First-principles data

With SevenNet-0+D3(BJ) (machine-learned potential), we obtain for GeSi₂N₄ (Cc) (+0.8% [100] uniaxial strain) an energy difference ΔE with respect to the unstrained lattice of 0.409 meV/atom and a σ_uniaxial (tensile > 0) of 1.627 GPa.
With DFT-PBE, we obtain for Hf₂TiO₆ (Immm) (under 4 GPa) a volume per atom of 10.1 Å3/atom.
Calculations on FeCo₂Si₆ (P-3m1) with SevenNet-l3i5 (machine-learned potential) yield a volume per atom of 12.9 Å3/atom.
With DFT-PBE, we obtain for Ga5P3As2 (R3m) a ΔHf of -0.38 eV atom⁻¹.
With DFT-PBEsol, we obtain for LaScInBiO₆ (Pm) a density ρ of 6.859 g/cm³, a nearest-neighbor distance averaged over all atoms of 2.115 Å, a lattice parameter a of 5.329 Å, a unit cell dimension b of 3.531 Å, a c-axis length of 7.783 Å and a conventional unit cell angle β of 93.55 deg.
With DFT-PBEsol, we obtain for zinc-blende FeN (F-43m) (+1.2% biaxial strain in the (001) plane) a N(E) within ~0.2 eV of EF of 0.658 states/eV per atom, a mean Fermi velocity ⟨vF⟩ of 3.631 10⁵ m/s, an energy difference ΔE with respect to the unstrained lattice of 1.774 meV/atom and an average in-plane stress (tensile positive) of 2.964 GPa.
Calculations on Pb₃HgO₄ (P4/mmm) with rVV10 yield a density ρ of 10.39 g/cm³, a nearest-neighbor distance averaged over all atoms of 2.439 Å, a lattice parameter a of 3.709 Å and a c-axis length of 10.30 Å.
With PET-OMat-S (machine-learned potential), we obtain for ordered W₀.₇₅Mo₀.₂₅ (P2/m) ([001], [010] shear strain component = +4.5%) an energy difference ΔE with respect to the unstrained lattice of 13.41 meV/atom and a τ of 5.968 GPa.
With PBE+D3, we obtain for ordered ZnS₀.₅Se₀.₅ (R3m) a theoretical bandgap of 1.59 eV.
As measured, unstrained Sb2WO6 (P-1) has a volume of 14.04 Å³/atom (295 K, diffraction). With PET-OMat-S (machine-learned potential), we obtain for Sb₂WO₆ (Aea2) (biaxially strained by +2% in the (010) plane) (remark: doubtful: it relaxed to a cell whose proportions differ from the given one's by over 8%) a volume per atom of 14.8 Å3/atom.
With rev-vdW-DF2, we obtain for ScGe2SbTe5 (P3m1) (at 2 GPa) a (V − V0)/V0 of -4.107 %.
Calculations on ordered Si₀.₃₇₅Ge₀.₆₂₅ (P-43m) (biaxially strained by -1% in the (001) plane) with GFN1-xTB (tight binding) (remark: without LO-TO splitting) yield a top zone-centre optical mode of 334 cm^-1.
With PBE+D3, we obtain for ordered Ga₀.₅Al₁.₅O₃ (R3) (+2.4% (0001) biaxial strain, out-of-plane dimension fixed) an electron effective mass of 0.34 mₑ.
With DFT-PBEsol, we obtain for ScGe₂NbO₆ (Amm2) a volume per atom of 13.3 Å3/atom.
With HSE06@PBE, we obtain for InAl₃B₄N₈ (Pmm2) a theoretical bandgap of 1.75 eV.
With revPBE, we obtain for Ta8C5 (R-3m) a ΔHf of -0.60 eV atom⁻¹.
Calculations on Sc3AlO6 (R-3) with DFT-r2SCAN yield a volume per atom of 10.9 Å3/atom.
Calculations on Sr₂CP₂Cl₂ (C2/m) (biaxially strained by -3% in the (001) plane) with GLLB-SC yield a hole eff. mass (directional harmonic avg.) of 1.001 mₑ.
Experimentally, unstrained FeAl (Pm-3m) has an ordered moment of 0 μB (for Fe). With DFT (LDA), we obtain for FeAl (Pm-3m) (biaxially strained by +1.6% in the (001) plane) a N(E) within ~0.2 eV of EF of 1.043 states/eV per atom, a mean Fermi velocity ⟨vF⟩ of 3.204 10⁵ m/s, a DOS spin polarization near EF of -74.51 %, a maximum site-projected spin moment of 0.764 Bohr magnetons, an energy difference ΔE with respect to the unstrained lattice of 5.568 meV/atom and an average in-plane stress (tensile positive) of 4.544 GPa.
Calculations on Lu₂Pd₂Sn (P4/mbm) (using the Lu₂Pd₂Pb cell parameters) with DFT-PBEsol yield a N(E) within ~0.2 eV of EF of 0.520 states/eV per atom.
With DFT-PBEsol, we obtain for RuCoAl₂ (P4/mmm) (biaxially strained by -0.8% in the (001) plane) a N(E) within ~0.2 eV of EF of 0.559 states/eV per atom, a mean Fermi velocity ⟨vF⟩ of 3.971 10⁵ m/s, an energy difference ΔE with respect to the unstrained lattice of 1.829 meV/atom and an average in-plane stress (tensile positive) of -2.781 GPa.
Calculations on antiperovskite Ni₂Fe₂N (P4/mmm) with DFT-PBEsol yield a net magnetization of 1.18 Bohr magnetons per atom.
With DFT (LDA), we obtain for ZnGaAlSe4 (I-4) a theoretical bandgap of 1.84 eV.
Calculations on CuMn₂AsSe₄ (Cm) with DFT-PBEsol (remark: doubtful: the gap is so narrow that the bands may be inverted) yield a hole eff. mass (directional harmonic avg.) of 1.022 mₑ.
Calculations on ordered Ge₀.₂₅Si₀.₇₅ (Cmcm) with DFT-PBEsol yield a transverse wave speed cT in a polycrystalline solid of 4.339 km/s and an elastic-constant Debye temperature TD of 521.2 K.
Calculations on CoPtSi₄ (I4₁/amd) with DFT-PBEsol yield a N(E) within ~0.4 eV of EF of 0.207 states/eV per atom.
With HSEsol, we obtain for NbWTiVO₈ (Cm) a theoretical bandgap of 0.00 eV.
With DFT (LDA), we obtain for ReWS₂Se₂ (P3m1) (remark: doubtful: it includes the strain energy of another functional's geometry) a ΔHf of -0.56 eV atom⁻¹.
When V3Si (Pm-3n) is measured, the volume is 13.03 Å³/atom (diffraction). Calculations on A15 V₃Si with DFT-PBE yield a volume per atom of 13.0 Å3/atom.
Calculations on Cd2SeTe (R3m) (-1% biaxial strain in the (0001) plane) with LAK yield a theoretical bandgap of 0.78 eV.
With DFT-PBEsol, we obtain for ordered Sc₀.₆In₀.₄N (I4/mmm) (biaxially strained by +3% in the (001) plane) an energy difference ΔE with respect to the unstrained lattice of 21.38 meV/atom and an average in-plane stress (tensile positive) of 9.203 GPa.
With DFT-PBE, we obtain for ScInO₃ (R32) a lattice parameter a of 5.451 Å, a c-axis length of 14.63 Å, a density ρ of 5.500 g/cm³, a nearest-neighbor distance averaged over all atoms of 2.113 Å, a smallest first-neighbour distance of oxygen of 2.086 Å and a longest O–X distance (X = first-shell neighbor) of 2.294 Å.